DFT results

crystal, symmetry, system, functional, remark, atomic volume [Å^3/atom], experiment
AlN (aluminium nitride), "Fm-3m, No. 225", uniaxial [001] strain of +1.5%, MEAM (force field), -, 8.6, unstrained AlN (P63mc): volume 10.43 Å³/atom (diffraction)
Au2HgSiSe4, "I-42m, No. 121", -, PBEsol, -, 24.9, -
WPd2Ni2, "C2/m, No. 12", -, MACE-MPA-0 (machine-learned potential), -, 13.6, -
Ag3In2, "Fddd, No. 70", -, PET-OMat-S (machine-learned potential), -, 20.9, -
MgCu2F12, "P-4m2, No. 115", at 1 gigapascals, r2SCAN+D3(BJ), -, 12.3, -
Sr2MnNbO6, Fm-3m, started as I4/mmm, SOGGA, doubtful, 11.6, -
C22H14N2, "P2_1/c, No. 14", -, r2SCAN+D3(BJ), -, 9.1, "volume 9.59 Å³/atom (293 K, diffraction)"
K4BeAsP, "R3m, No. 160", -, PET-OMAD-S (machine-learned potential), -, 32.4, -
KNi2Se2, I4/mmm, -, r²SCAN, -, 19.9, "volume 20.49 Å³/atom (300 K, diffraction)"
Ca2ScAg4Ge3, P-4m2, -, r²SCAN, -, 21.1, -
WRu2Co, "Pmm2, No. 25", -, HSE06, -, 13.0, -
AlGaS2Se, Cmc21, +1.6% biaxial strain in the (010) plane, r2SCAN+D3(BJ), -, 20.9, -
GePbC2, "P3m1, No. 156", at 2 gigapascals, r2SCAN+rVV10, -, 14.9, -
MgHfPtZn, "P4_2/mmc, No. 131", +2.4% (001) biaxial strain, HSE06, -, 17.7, -
Hf4ZnGaN2, "P-6m2, No. 187", -, PET-OMAD-S (machine-learned potential), -, 15.1, -
Mg2AlO4, I4/mmm, -, PBEsol, -, 9.9, -